Computed values

| Compound | Space group | System | Method | Remark | Result | experiment |
|---|---|---|---|---|---|---|
| tetragonal ordered Mg0.5Cd0.25Zn0.25O | #121 | (001) in-plane biaxial strain of +0.8% | r2SCAN+D3(BJ) | without LO-TO splitting | highest optical phonon frequency at Γ 535 cm-1 | - |
| KBeSb | P63/mmc | - | rVV10 | - | ΔE_f -0.3 eV per atom | - |
| calcium metagermanate perovskite | #62 | +1% uniaxial deformation along [001] | DFT (PBEsol) | - | volume 10 Å³/atom | unstrained CaGeO3 (Pnma): volume = 10.32 Å³/atom (diffraction) |
| hexagonal ScGaCO | #186 | - | DFT (PBEsol) | - | ΔE_f -1.4 eV per atom | - |
| Hg3Sb2BrCl | P1 | - | HSE06+D3(BJ) | - | electron effective mass m* 0.12 mₑ | - |
| tetragonal ZrTi2NbGe2 | #99 | - | r2SCAN meta-GGA | - | density of electronic states g(E) within roughly 0.2 eV on either side of the Fermi level 0.739 states/eV per atom; ħω_p (directional average) 3.713 eV; basal-plane Drude plasma energy ħω_p 4.168 eV; Drude ħω_p (c-axis component) 2.575 eV; orientationally averaged ρλ figure of merit 12.97 10⁻¹⁶ Ω m²; ab-plane ρ × λ 10.49 10⁻¹⁶ Ω m² | - |
| tetragonal Ca2CuIn | #123 | - | PET-OMat-S (machine-learned potential) | - | elastic tensor component C44 28.48 GPa; Poisson's ratio ν_H in the Hill approximation 0.252; polycrystalline longitudinal sound velocity 3.963 km s⁻¹; polycrystalline transverse sound velocity 2.282 km s⁻¹; Θ_D (elastic) 256.4 K | - |
| monoclinic Pb2CaMoO6 | #12 | constrained to the Ba2CaMoO6 lattice | HSE06 hybrid DFT | - | lowest optical-branch frequency at the BZ center (negative for an imaginary mode) -74.59 cm-1 | - |